PBEsol predicts that KAgGe2H6 [Pm] has a static dielectric constant κ of 7.
vdW-DF3-opt1 gives AsNbSn [P4/nmm] a calculated E_gap of 0.0 eV.
BLYP gives Bi2O9Si3 [P63/m] (external pressure of 6 GPa) a calculated E_g^dir of 3.641 eV.
PBEsol gives GeLa2Ru4Sb3 [P-4m2] a V/N of 20 Å³/atom.
rSCAN predicts that Ca2AuO2Cl [R-3m] has a V/N of 19 Å³/atom.
r2SCAN gives YAu3Si2 [P6/mmm] a formation enthalpy of -0.2 eV per atom.
HSE06 gives MgV2O6 [C2/m] a calculated E_gap of 4.1 eV.
Experimentally, Cu2CdSiS4 (Pmn21) at ambient pressure has a volume of 19.24 Å³/atom (diffraction). r2SCAN gives Cu2CdSiS4 [Pmn21] (at 5 GPa) a V/N of 18 Å³/atom.
SevenNet-0 (machine-learned potential) predicts that Ca2YRuO6 [C2/m] (remark: not the ground state) has a formation enthalpy of -2.4 eV per atom.
PBEsol gives Cs2Li2Se4Zr [C222] a transverse elastic wave velocity in the polycrystal of 1.625 km s⁻¹ and a Debye temperature from elastic constants of 170.9 K.
MACE-MPA-0 (machine-learned potential) gives AgGe2Te3 [C2/c] a K_0 of 45 GPa.
When unstrained InN (P63mc) is measured, the band gap is 0.68 eV (300 K, direct). PBEsol predicts that rocksalt InN [Fm-3m] ((001) biaxial strain, ε_∥ = -2.4%, ε_⊥ = 0) has a calculated E_gap of 0.3 eV.
r2SCAN gives Sc5SiTe4 [I4/m] (+4.5% biaxial strain in the (001) plane) an average DOS within approximately ±0.2 eV of the Fermi level of 0.621 states/eV per atom, an E(ε) − E(0) of 33.93 meV atom⁻¹ and a mean in-plane normal stress in the tension-positive convention of 4.183 GPa.
PBEsol+DMFT gives CoRh7 [I4/mmm] a largest paramagnetic-state d-shell local moment at long times of 0.996 μB, a largest instantaneous d-shell magnetic moment of 1.734 μB and a quasiparticle mass enhancement factor m*/m_b of 1.531.
evGW0@r2SCAN gives In3Ga2P2Sb3 [C2] a calculated E_gap of 1.0 eV.
r2SCAN gives Fe3Ir [P63/mmc] (-1.5% biaxial strain in the (0001) plane) a V/N of 11 Å³/atom.
r2SCAN gives Mo4Nb3Ru2 [P-3m1] a ν_VRH of 0.327, a speed of sound (longitudinal, polycrystalline) of 6.097 km s⁻¹, a transverse elastic wave velocity in the polycrystal of 3.095 km s⁻¹ and a Debye temperature from elastic constants of 411.1 K.
PBEsol gives As4K8Li3Na [Imm2] (in the unit cell of K8NaLi3P4) an average electron effective mass of 0.14 m₀.
r2SCAN gives Ga2Li2S6Si [Cc] a formation enthalpy of -1.1 eV per atom.
r2SCAN predicts that GeK2Rb2SiZn2 [Cm] (Cm ordering, 67% unlike pairs) has a calculated E_gap of 0.6 eV.
When unstrained AgIn2 (I4/mcm) is measured, the volume is 22.17 Å³/atom (diffraction). PBEsol predicts that φ-AgIn2 [I4/mcm] (+1.5% uniaxial strain along [110]) has a V/N of 22 Å³/atom.
r2SCAN predicts that AlBiInP [P3m1] has a V/N of 29 Å³/atom.
HSE06 gives Co3PdPt2 [Amm2] a calculated E_gap of 0.0 eV.
PET-OMat-S (machine-learned potential) predicts that Pb2Zn6Se4Te3S [Fmm2] has a formation enthalpy of -0.5 eV per atom.
PBEsol predicts that BiO6Pb2Sc [Fm-3m] has a V/N of 14 Å³/atom.
HSE06 gives Co2FeInN [P4/mmm] (remark: doubtful) an elastic constant C44 of 82.67 GPa, a ν_VRH of 0.282, a speed of sound (longitudinal, polycrystalline) of 5.972 km s⁻¹, a transverse elastic wave velocity in the polycrystal of 3.288 km s⁻¹ and a Debye temperature from elastic constants of 483.1 K.
SevenNet-l3i5+D3(BJ) (machine-learned potential) gives Ga4TeSe2S [P3m1] a V/N of 25 Å³/atom.
rigid-ion Morse (force field) predicts that Mg2O3Zn [I4/mmm] (under biaxial strain of -0.5% in the (100) plane) has a V/N of 9 Å³/atom.
In experiments on unstrained O2Si (P3221), the volume is 12.58 Å³/atom (298 K, diffraction). SCAN+rVV10 predicts that beta-cristobalite O2Si [I-42d] (under biaxial strain of +1.2% in the (100) plane) has a V/N of 15 Å³/atom.
PBEsol predicts that Cd3STe2 [Imm2] (under biaxial strain of -1% in the (001) plane) has an average electron effective mass of 0.07 m₀.
HSE06 gives Ca2HfZr3Ir4 [C222] a calculated E_gap of 0.0 eV.
MGGAC gives FLi3O4S [P-43m] an average electron effective mass of 0.72 m₀.